Formula	Symmetry	Case	Theory	Remark	Volume [Å³/atom]	observed
orthorhombic CsTlVF6	Imma, No. 74	-	PBE+U	-	20.6	-
CrPtSi	Pnma	-	GGA-PBE	-	14.5	-
CuAu-ordered Ga2PAs	-	(001) biaxial strain, ε = -3%	r²SCAN	-	20.9	-
monoclinic Sc2InAlN4	P2/m, No. 10	-	GGA-PBEsol	-	10.9	-
rhombohedral Al2PAs	R3m, No. 160	under 3 GPa	r²SCAN	-	21.0	-
hexagonal FeHI	P63/mmc, No. 194	-	GGA-PBE	not the ground state; doubtful	20.4	-
hexagonal Sc2GaAlO6	P-6m2, No. 187	under 16 GPa	DFT-LDA	-	9.7	-
tetragonal Ta2Si	I4/mcm, No. 140	-	GGA-PBEsol	-	15.9	-
InN	F-43m	-	PET-OMAD-S+D3(BJ) (machine-learned potential)	-	15.2	InN (P63mc): volume = 15.39 Å³/atom (diffraction)
hexagonal Ru2B3	P63/mmc, No. 194	(0001) biaxial strain, ε = +1%	DFT-LDA	-	9.3	unstrained Ru2B3 (P63/mmc): volume = 9.36 Å³/atom (diffraction)
tetragonal BaSrHfNbO6	P4/nmm, No. 129	-	GGA-PBE	-	14.1	-
rhombohedral Y3Sc4N7	R3m, No. 160	-	PET-MAD-S 1.6 (machine-learned potential)	-	12.7	-
monoclinic GeSiN2O	Cc, No. 9	-2% strain applied along the [010] axis	BLYP	-	13.3	-
tetragonal La2Ti2O5Te	P4/mmm, No. 123	-	GGA-PBEsol	-	15.3	-
orthorhombic SiGe3O8	Immm, No. 71	-	DFT-LDA	-	8.9	-
trigonal LaScO3	P3m1, No. 156	under 8 GPa	GGA-PBEsol	-	12.8	LaScO3 (Pnma) at ambient pressure: volume = 13.31 Å³/atom (diffraction)
orthorhombic Pb2HfTiO6	Imm2, No. 44	-	SevenNet-0 (machine-learned potential)	-	13.7	-
orthorhombic Cd3TeS2	Cmc21, No. 36	+3.6% strain applied along the [100] axis	PET-OMAD-S (machine-learned potential)	-	27.8	-
orthorhombic ZrPtSi	Pnma, No. 62	-	vdW-DF-cx	-	16.3	volume = 16.17 Å³/atom (295 K, diffraction)
tetragonal Rh2Cu	I4/mcm, No. 140	(100) biaxial strain, ε = +0.5%	GGA-PBE	-	13.9	-
CoNiGeSi	Pm	+2% uniaxial strain along [001]	GGA-PBEsol	-	12.3	-
maldonite (Au2Bi)	-	-	GGA-PBEsol	-	21.1	volume = 20.87 Å³/atom (diffraction)
hexagonal Na3Cl2Br	P-6m2, No. 187	(0001) biaxial strain, ε = -1.5%	PW91	-	24.0	-
2H-CuGaO2	P63/mmc	+0.8% biaxial strain in the (0001) plane	MACE-MPA-0+D3(BJ) (machine-learned potential)	-	11.3	unstrained CuGaO2 (R-3m): volume = 11.32 Å³/atom (diffraction)